| Crystal | Symmetry | Method | Calculated band gap [eV] | lab value |
|---|---|---|---|---|
| Ag₂HfI₂Cl₄ | P2/c | G0W0 with spin-orbit coupling | 3.03 | - |
| CaPbCdF6 | P3m1 | an optimally tuned hybrid with spin-orbit coupling | 6.69 | - |
| KTl₂In₃Te₂Se₄ | I4/mcm | hybrid DFT (HSE06) | 1.50 | - |
| NaTaW₃O₁₂ | C2/c | SCAN | 3.49 | - |
| Li₂ZnSnS₄ | I4̄ | r²SCAN+rVV10 | 2.66 | Li2ZnSnS4 (Pc): band gap = 2.87 eV (powder, diffuse reflectance) |
| ordered AcAs₀.₂₅P₀.₇₅ | Pm3̄m | G0W0 with spin-orbit coupling | 0.41 | - |
| Y2CuPO2 | P63/mmc | DFT (r2SCAN) | 0.36 | - |
| C54 TiGe₂ | Fddd | BEEF-vdW | 0.00 | band gap = 0 eV (metallic, no gap) |
| CoPt | I4₁/amd | DFT (r2SCAN) | 0.00 | CoPt (P4/mmm): band gap = 0 eV (metallic, no gap) |
| KAgSe | P4/nmm | r²SCAN+rVV10 | 0.91 | - |
| LiGdOSe | P4/nmm | DFT (r2SCAN) | 3.17 | - |
| Mg₃BSb₃ | P6₃/m | hybrid DFT (HSE06) | 1.48 | - |
| NaY₁₁Zr₃TcO₂₄ | P1 | r²SCANh | 2.81 | - |
| RbBa₂PCl₂ | P3̄m1 | r²SCAN+rVV10 | 1.60 | - |
| Hf₅Ta₂C₆O₂ | P3̄m1 | DFT (PBEsol) | 0.00 | - |
| Ni15O16 | I4/mmm | r²SCAN+U | 0.27 | - |